Formula, Symmetry, System, observed, Functional, Remark, Result
MnCoPt6, "P4/mmm, no. 123", "neutral cobalt antisite on the platinum site (next to 4 Co and 8 Pt), cell size N_atoms = 32", -, r2SCAN+rVV10, not the ground state; doubtful, cell spin magnetic moment 34.42 μ_B
W2SSe3, P3m1, "neutral W interstitial, 48-atom cell, from the pure elements", -, HSE06 hybrid DFT, doubtful: it includes the strain energy of another functional's geometry, formation energy 5.91 eV
Sc4RhPd2Ga, "R-3m, no. 166", "(10-10) surface plane, 5.3 Å slab", -, HSE06 hybrid DFT, -, electron work function 3.32 eV
ZrMoO4, "I4_1/amd, no. 141", "(110) surface plane, 8.8 Å slab", -, DFT-LDA, doubtful: it includes the strain energy of another functional's geometry, E_surf 1.76 J/m^2
Sr2IrCoSi2, P-4m2, "Pt substituting for Ir, 1 in 4", -, r2SCAN+rVV10, -, substitution energy E_sub -0.04 eV
rock-salt HfC, Fm-3m, -, "a = 4.64 Å (powder, X-ray diffraction)", r2SCAN meta-GGA, -, unit-cell parameter a 4.634 angstrom
In2MnZr2Se6, "C2/m, no. 12", -, -, r2SCAN meta-GGA, -, E_f -1.12 eV per atom
GaAl4PAs4, "P1, no. 1", "substitutional antimony impurity at the arsenic site (site 4 of 4), substituted fraction x = 1/12", -, r2SCAN meta-GGA, -, substitution energy E_sub 1.01 eV